First-principles data

| Compound | Space group | System | Theory | Remark | Result | measured |
|---|---|---|---|---|---|---|
| Sc3Tc | P63/mmc | - | DFT-r2SCAN | - | frequency of the softest optical mode at the Brillouin-zone center -97 1/cm; highest Γ-point phonon frequency without LO–TO splitting 296 1/cm | - |
| Fe6ZrGe4 | No. 166 | - | DFT-r2SCAN | - | magnetic moment 0.00 μB per atom | - |
| In3CuCa2 | No. 8 | (31-2)-oriented surface | DFT-r2SCAN | - | γ_surf 0.74 J/m² | - |
| RhCu3H | Imma | - | DFT-r2SCAN | - | magnetic moment 0.00 μB per atom | - |
| Al2Cu2SeS3 | No. 5 | - | DFT-r2SCAN | - | magnetic moment 0.00 μB per atom | - |
| Ni2CoTa | No. 38 | - | DFT-r2SCAN | - | energy released on N2 uptake 4.47 eV per molecule; first-step N2 uptake by mass 0.8 % | - |
| Mn3Cu3S8 | No. 166 | - | DFT-r2SCAN | - | magnetic moment 0.58 μB per atom | - |
| Fe3Hf2Si | No. 194 | (20-21)-oriented surface | r2SCAN+rVV10 | - | γ_surf 2.88 J/m² | - |
| AlV2N | No. 194 | - | DFT-r2SCAN | - | ρ 5.08 g/cc; E_hull (compound itself excluded from the hull) 33 meV/atom; cohesion energy 5.33 eV atom⁻¹; electronic density of states at the Fermi level N(EF) 0.50 per eV per atom | - |
| GaHf4N2 | No. 194 | (10-10)-oriented surface | DFT-r2SCAN | - | work function φ 3.87 eV | - |
| Cu2TeS | Pca21 | - | DFT-HSE06 | - | calculated VBM–CBM gap 0.55 eV | - |
| GaCo3 | No. 194 | - | DFT-r2SCAN | - | maximum local magnetic moment 1.77 Bohr magnetons; Js 1.27 T; absolute spin polarisation at the Fermi level 73 %; E(lowest non-FM order) − E(FM) 23 meV per magnetic atom | - |
| magnesium zirconium trioxide | No. 161 | - | DFT-HSE06 | - | calculated smallest valence-to-conduction band separation at the same k-point 6.53 eV; ρ 4.75 g/cc; E_hull (compound itself excluded from the hull) 42 meV/atom | - |
| monosodium cyanamide | No. 57 | - | r2SCAN+rVV10 | - | mean atomic volume 11.2 Å³/atom | volume 11.86 Å³/atom (diffraction) |
| In2TeS4 | No. 87 | - | DFT-r2SCAN | - | magnetic moment 0.00 μB per atom | - |
| Cu3AsO4 | I-42m | (213) surface | DFT-r2SCAN | perhaps lowered by a distortion | γ_surf 0.11 J/m² | - |
| PtCaSi | No. 62 | - | DFT-r2SCAN | - | formation energy -1.01 eV atom⁻¹ | - |
| Pt4Co | No. 139 | - | r2SCAN with spin-orbit coupling, self-consistent | - | MAE per unit volume K in r2SCAN with self-consistent spin-orbit coupling 0.94 MJ/m³; magnetocrystalline anisotropy energy per magnetic site in r2SCAN with self-consistent spin-orbit coupling 0.426 meV | - |
| Co4GeO8 | F-43m | no spin | DFT-r2SCAN | - | mean atomic volume 9.7 Å³/atom | - |
| Al13La16 | No. 189 | - | DFT-PBEsol | - | incompressibility 50 GPa | - |
| GaZn2AgS4 | No. 121 | - | DFT-r2SCAN | - | mean atomic volume 20.5 Å³/atom | - |
| AlTi2B2 | No. 65 | - | DFT-r2SCAN | - | mean atomic volume 11.3 Å³/atom | - |
| nickel orthotitanate | No. 227 | - | r2SCAN+U | - | mean atomic volume 10.4 Å³/atom | - |
| Li5PS4Cl2 | No. 38 | - | r2SCAN+rVV10 | - | magnetic moment 0.00 μB per atom | - |